Compound  Symmetry  expt.  Method  Remark  Result
Ag3Hf2F14  P-1, triclinic  -  DFT-r2SCAN  -  upper limit of the phonon spectrum 632 cm-1; highest longitudinal-optic mode frequency at the Brillouin zone centre 629 cm-1; DOS-weighted average phonon frequency ωav 249 cm-1; Debye temperature from the mean lattice vibrational frequency 477 K; largest phonon band gap 9 cm-1; zero-point energy 46.3 meV/atom
Zn3(AsO4)2  P21/c  -  DFT-r2SCAN  -  upper limit of the phonon spectrum 911 cm-1; highest longitudinal-optic mode frequency at the Brillouin zone centre 911 cm-1; DOS-weighted average phonon frequency ωav 378 cm-1; Debye temperature from the mean lattice vibrational frequency 726 K; largest phonon band gap 209 cm-1; zero-point energy 70.4 meV/atom
ZrNi2Al5  I4/mmm, tetragonal  -  DFT-r2SCAN  -  upper limit of the phonon spectrum 413 cm-1; DOS-weighted average phonon frequency ωav 245 cm-1; Debye temperature from the mean lattice vibrational frequency 470 K; largest phonon band gap 0 cm-1; zero-point energy 45.5 meV/atom; specific heat at constant volume at 298 K 0.513 J/(g K)
SrZnAsF  P4/nmm  -  DFT-r2SCAN  -  upper limit of the phonon spectrum 373 cm-1; highest longitudinal-optic mode frequency at the Brillouin zone centre 373 cm-1; DOS-weighted average phonon frequency ωav 165 cm-1; Debye temperature from the mean lattice vibrational frequency 316 K; largest phonon band gap 0 cm-1; zero-point energy 30.7 meV/atom
Cs2LiRuCl6  P-3m1, trigonal  -  r²SCAN+rVV10  -  upper limit of the phonon spectrum 372 cm-1; highest longitudinal-optic mode frequency at the Brillouin zone centre 372 cm-1; DOS-weighted average phonon frequency ωav 160 cm-1; Debye temperature from the mean lattice vibrational frequency 307 K; largest phonon band gap 27 cm-1; zero-point energy 29.8 meV/atom
Cr2AlC  R3m, rhombohedral  Cr2AlC (P63/mmc): Debye temperature 644 K (polycrystal, from elastic constants, ultrasonic speeds of sound)  DFT-r2SCAN  -  upper limit of the phonon spectrum 705 cm-1; DOS-weighted average phonon frequency ωav 358 cm-1; Debye temperature from the mean lattice vibrational frequency 687 K; largest phonon band gap 172 cm-1; zero-point energy 66.6 meV/atom; specific heat at constant volume at 298 K 0.539 J/(g K)
Ba5O(PO4)3  P63/m  -  DFT-r2SCAN  -  upper limit of the phonon spectrum 1074 cm-1; DOS-weighted average phonon frequency ωav 388 cm-1; Debye temperature from the mean lattice vibrational frequency 745 K; largest phonon band gap 343 cm-1; zero-point energy 72.2 meV/atom; specific heat at constant volume at 298 K 0.388 J/(g K)
BaPr2ZnO5  I4/mcm, tetragonal  -  DFT-r2SCAN  -  upper limit of the phonon spectrum 668 cm-1; highest longitudinal-optic mode frequency at the Brillouin zone centre 650 cm-1; DOS-weighted average phonon frequency ωav 258 cm-1; Debye temperature from the mean lattice vibrational frequency 495 K; largest phonon band gap 55 cm-1; zero-point energy 48.0 meV/atom
ordered MgTe0.5S0.5  R3m, rhombohedral  -  r²SCAN+rVV10  -  upper limit of the phonon spectrum 394 cm-1; highest longitudinal-optic mode frequency at the Brillouin zone centre 394 cm-1; DOS-weighted average phonon frequency ωav 199 cm-1; Debye temperature from the mean lattice vibrational frequency 382 K; largest phonon band gap 18 cm-1; zero-point energy 37.0 meV/atom
Co8Ir  I4/mmm, tetragonal  -  DFT-r2SCAN  -  upper limit of the phonon spectrum 288 cm-1; DOS-weighted average phonon frequency ωav 195 cm-1; Debye temperature from the mean lattice vibrational frequency 374 K; largest phonon band gap 0 cm-1; zero-point energy 36.3 meV/atom; specific heat at constant volume at 298 K 0.313 J/(g K)
Sr4CoTaO8  Cmmm, orthorhombic  -  r²SCAN+U  -  upper limit of the phonon spectrum 867 cm-1; DOS-weighted average phonon frequency ωav 315 cm-1; Debye temperature from the mean lattice vibrational frequency 604 K; largest phonon band gap 35 cm-1; zero-point energy 58.5 meV/atom; specific heat at constant volume at 298 K 0.392 J/(g K)
Pb(IO3)2  Pbcn, orthorhombic  -  r²SCAN+rVV10  -  upper limit of the phonon spectrum 793 cm-1; DOS-weighted average phonon frequency ωav 313 cm-1; Debye temperature from the mean lattice vibrational frequency 601 K; largest phonon band gap 212 cm-1; zero-point energy 58.2 meV/atom; specific heat at constant volume at 298 K 0.321 J/(g K)
LiSrCoF6  P2_1/c, monoclinic  -  r²SCAN+U  -  upper limit of the phonon spectrum 603 cm-1; highest longitudinal-optic mode frequency at the Brillouin zone centre 603 cm-1; DOS-weighted average phonon frequency ωav 268 cm-1; Debye temperature from the mean lattice vibrational frequency 515 K; largest phonon band gap 0 cm-1; zero-point energy 49.9 meV/atom
GaTe  C2/m  -  r²SCAN+rVV10  may be too low, without LO-TO splitting  upper limit of the phonon spectrum 286 cm-1
KAlBr4  Pnna, orthorhombic  -  r²SCAN+rVV10  -  upper limit of the phonon spectrum 431 cm-1; highest longitudinal-optic mode frequency at the Brillouin zone centre 431 cm-1; DOS-weighted average phonon frequency ωav 139 cm-1; Debye temperature from the mean lattice vibrational frequency 266 K; largest phonon band gap 161 cm-1; zero-point energy 25.8 meV/atom
LaCu2  P6/mmm  -  DFT-r2SCAN  -  upper limit of the phonon spectrum 194 cm-1; DOS-weighted average phonon frequency ωav 113 cm-1; Debye temperature from the mean lattice vibrational frequency 217 K; largest phonon band gap 0 cm-1; zero-point energy 21.0 meV/atom; specific heat at constant volume at 298 K 0.274 J/(g K)